Calculated properties

We ran PBEsol on Ag₁₁CuSn₄ intermetallic (space group Amm2) (+2.4% biaxial strain in the (001) plane) and found that its volume per atom is 18.4 A^3/atom.
When the yttrium iron silicide YFeSi (space group P4/nmm) is calculated with RPBE, the volume per atom is 18.1 A^3/atom.
When CdMgC₂S₆ (space group R3̄) is calculated with PET-OMat-S (machine-learned potential), the volume per atom is 19.8 A^3/atom.
As measured, BaMg2Bi2 (P-3m1) has a volume of 33.63 Å³/atom (diffraction). When BaMg₂Bi₂ intermetallic (space group P3̄m1) is calculated with PET-OMAD-S+D3(BJ) (machine-learned potential), the volume per atom is 31.7 A^3/atom.
We ran WC on the cesium palladium iodide Cs₂PdI₆ (space group I4/mmm) (+1% biaxial strain in the (001) plane) and found that its volume per atom is 39.8 A^3/atom.
We ran PET-OMAD-S (machine-learned potential) on TiNbGe₂Si₂ (space group F222) and found that its volume per atom is 14.9 A^3/atom.
Experimentally, MnPd (P4/mmm) has a volume of 14.84 Å³/atom (diffraction). When L10 MnPd (space group P4/mmm) is calculated with PBE, the volume per atom is 14.8 A^3/atom.
When Ir₂Cu₃Al₃ intermetallic (space group P6̄m2) is calculated with PBE, the volume per atom is 14.8 A^3/atom.
When the strontium calcium zirconium oxide SrCaZr₂O₆ (space group P4/mmm) is calculated with PBE, the volume per atom is 14.4 A^3/atom.
We ran SevenNet-0 (machine-learned potential) on the sodium arsenide NaAs₂ (space group Fd3̄m) and found that its volume per atom is 22.6 A^3/atom.
We ran SevenNet-l3i5 (machine-learned potential) on Sr2RuTaO6 (space group P4/mmm) and found that its volume per atom is 13.1 A^3/atom.
Measurements on SiS2 (I-42d) find a volume of 21.34 Å³/atom (diffraction). When tetragonal silicon disulfide is calculated with PBEsol, the volume per atom is 21.7 A^3/atom.
We ran PBEsol on Mg₂Zn₂SeTe₃ (space group Pm) (+2% biaxial strain in the (001) plane) and found that its volume per atom is 29.7 A^3/atom.
When Cd₅SeTe₄ (space group R3m) (+0.8% biaxial strain in the (0001) plane) is calculated with bond-order (force field), the volume per atom is 33.0 A^3/atom.
We ran WC on the cadmium magnesium antimonide CdMg₂Sb₂ (space group P3̄m1) and found that its volume per atom is 26.3 A^3/atom.
When Hg₄SnGeSe₈ (space group C2) (+2.4% uniaxial strain along [010]) is calculated with PET-OMAD-S (machine-learned potential), the volume per atom is 27.1 A^3/atom.
When Ba₂SrCaTi₄O₁₂ (space group I4/mmm) (-2% biaxial strain in the (110) plane) is calculated with PET-OMAD-S (machine-learned potential), the volume per atom is 11.7 A^3/atom.
When Cu₂CdSiO₄ (space group P3̄m1) is calculated with PBE, the volume per atom is 12.4 A^3/atom.
When MnCoNi₆ intermetallic (space group P4/mmm) (+1.5% biaxial strain in the (001) plane) is calculated with MEAM (force field), the volume per atom is 11.3 A^3/atom.
In the lab, SiO2 (P3221) shows a volume of 12.54 Å³/atom (diffraction). When α-quartz silica is calculated with LDA, the volume per atom is 12.3 A^3/atom.
When Nb3Si (P42/n) is measured, the volume is 16.95 Å³/atom (diffraction). We ran MACE-MPA-0 (machine-learned potential) on Ti3P-type Nb3Si (space group P42/n) and found that its volume per atom is 17.1 A^3/atom.
When In₄PAs₂Sb (space group Pmm2) is calculated with PET-OMat-S (machine-learned potential), the volume per atom is 30.4 A^3/atom.
Experimentally, PbZrO3 (Amm2) has a volume of 14.36 Å³/atom (diffraction). We ran PET-MAD-S 1.6 (machine-learned potential) on lead zirconate (space group Amm2) and found that its volume per atom is 14.6 A^3/atom.
We ran GFN1-xTB (tight binding) on the hafnium titanium oxide HfTi₃O₈ (space group C2/m) and found that its volume per atom is 9.7 A^3/atom.